Calculated properties

GGA-PBEsol predicts that SrRaSTe (space group R3m, no. 160) has a calculated band gap of 1.56 eV.
Measurements on C9H5F3MoO3 (P1) at ambient pressure find a volume of 12.06 Å³/atom (123 K, diffraction). r²SCAN+D3(BJ)-ATM predicts that C9H5F3MoO3 (space group P1, no. 1) (at 8 GPa) has a volume of 9.1 Å³ per atom.
vdW-DF-C09 gives intermetallic LaPdInGa2 (space group Imm2, no. 44) a density of states within about 0.2 eV of the Fermi level of 0.477 states/eV per atom.
r²SCANh gives C4H5NO3 (space group P2_12_12_1, no. 19) a calculated smallest direct gap of 5.551 eV.